First-principles data

crystal; symmetry; system; expt.; theory; calculated min. direct gap [eV]
Ga2AlPSb2; I-4m2; -; -; BLYP; 0.488
BaAl2O4; P6322; +1.5% uniaxial strain along [1-100]; unstrained BaAl2O4 (P63): band gap 5.8 eV (approximate); LDA; 3.976
Cs2PdBr4; I4/mmm; -; -; LDA; 1.387
Mg2GeSiN4; I-4; -; -; DD-RSH-CAM; 5.724
NaPbIrH6; P3m1; -; -; HSE06; 3.324
selenium; R-3; -; Se (P3221): smallest direct gap 1.95 eV (at an unstated temperature); r2SCANh; 2.267
InGa2Al2P5; I-4m2; -; -; MS-B86bl; 1.636
zinc aluminum selenide; P-42m; -; ZnAl2Se4 (I-4): band gap 3.5 eV (single crystal, 298 K); HSE06; 3.105
Ba2LaBiO6; C2/m; -; optical gap 1.77 eV (monoclinic double perovskite, powder, diffuse reflectance); HSE06; 3.889
2H-tin disulfide; P-3m1; -; smallest direct gap 2.88 eV (CdI2 type, single crystal, forbidden direct transitions, optical absorption); DD-r2SCANH; 3.102
HfTiS4; P-3m1; -; -; SCAN+rVV10; 0.755
CdCN2; R-3m; +1.6% biaxial strain in the (11-20) plane; -; TM; 2.259